Simulation summary

C10H12ClN3O3S (Cc, no. 9) by r²SCAN+rVV10 → V/N 10 Å³/atom
Zr4Mn2Ge5 (Ibam, no. 72) by r²SCAN → V/N 18 Å³/atom
TlPdH2Cl8 (P-1, no. 2) by r²SCAN+rVV10 → V/N 23 Å³/atom
NiRuCuSi (F-43m, no. 216) by r²SCAN → V/N 12 Å³/atom
InGe6Te8 (R-3) by r²SCAN+rVV10 → V/N 30 Å³/atom
HfZr3Sb2P2 (P3m1, no. 156) by r²SCAN → V/N 21 Å³/atom
TiBi4 (Ibam, no. 72) by r²SCAN+rVV10 → V/N 29 Å³/atom
Ba3AlP3 (Pnma, no. 62) by r²SCAN+rVV10 → V/N 30 Å³/atom; vs experiment: Ba3AlP3 (Cmce): volume = 30.23 Å³/atom (200 K, diffraction)
CuMnTe4 (P21/c) by r²SCAN+rVV10 → V/N 25 Å³/atom
CrGe (Amm2) by r²SCAN → V/N 16 Å³/atom
Eu2Si (Pnma, no. 62) by r²SCAN → V/N 29 Å³/atom; vs experiment: volume = 30.87 Å³/atom (diffraction)
Co4CuAl12 (C2/m) by r²SCAN → V/N 14 Å³/atom